Computed values

formula  symmetry  system  theory  remark  result  observed
YAgHfS₄  Imma  -  PET-OMAD-S+D3(BJ) (machine-learned potential)  -  bulk modulus B 77 GPa  -
Hf₂WIn  P4/mmm  -  r2SCAN  -  elastic constant C13 107.2 GPa; elastic constant C33 173.9 GPa; elastic constant C44 81.65 GPa; Poisson's ratio (Hill) 0.293; polycrystalline longitudinal sound velocity 4.116 km/s; isotropic aggregate V_S 2.227 km/s  -
RbVCl3  P63/mmc  -  HSE06  not the ground state; without LO-TO splitting  highest-frequency Γ mode without LO–TO splitting 327 cm⁻¹  -
Li₃PS₄ (lithium orthothiophosphate)  I4̄2m  -  HISS  -  calculated E_g 4.55 eV  -
HgMoO₄ (mercuric molybdate)  C2/c  -1.2% (100) biaxial strain  MACE-MPA-0 (machine-learned potential)  -  strain energy E_s 0.891 meV per atom; average in-plane stress (tensile positive) -0.813 GPa  -
Ru5Ni  P-6m2  at 10 GPa  PBEsol  -  DOS within ~0.2 eV of E_F 0.920 states/eV per atom  -
ZnGa₄As₄S  R3m  -  r2SCAN  -  atomic volume 22.2 Å³/atom  -
CuMnAs  P4/nmm  biaxially strained by -3% in the (001) plane, cell otherwise fixed  PBEsol+SOC  not the ground state  DOS within ~0.2 eV of E_F 0.705 states/eV per atom; largest local magnetic moment (spin contribution) 2.272 μB; magnitude of the largest atomic orbital magnetic moment 0.012 μB  CuMnAs (tetragonal Cu2Sb type, P4/nmm): ordered moment 3.6 μB (film, for Mn, 300 K, neutron diffraction)
TaNbW₂Mo₈  P1̄  biaxially strained by +2.4% in the (100) plane, cell otherwise fixed  PBEsol  without LO-TO splitting  highest-frequency Γ mode without LO–TO splitting 257 cm⁻¹  -
AgCoS2  R-3m  -  r2SCAN+rVV10  -  atomic volume 16.9 Å³/atom  -
BeMg₄Se₅  I4̄  -  r2SCAN  -  density 3.436 g/cm³; mean nearest-neighbor separation 2.414 angstrom; lattice parameter a 9.133 angstrom; unit cell dimension c 5.808 angstrom; mean bond length between the Mg site and its 4 nearest neighbours 2.571 angstrom  -
TiSTe  P6̄m2  external pressure of 4.5 GPa  LDA  -  DOS within ~0.2 eV of E_F 0.853 states/eV per atom; largest local magnetic moment (spin contribution) 0.000 μB  -
CuSi2  P4/mmm  -  PET-OMat-S (machine-learned potential)  without LO-TO splitting  highest-frequency Γ mode without LO–TO splitting 260 cm⁻¹  -
TiRhCuGa  F4̄3m  +1.2% (111) biaxial strain  PBEsol  -  lowest zone-center optical phonon frequency (negative if imaginary) 104.8 cm⁻¹  -
Ti₂Ge₅C₇  R3m  -1.2% (0001) biaxial strain  r2SCAN  -  perpendicular strain ε_⊥ along the (0001) normal 0.523 %  -
CuIn4AlTe8  P-42m  -  PBEsol  -  heat of formation -0.27 eV/atom  -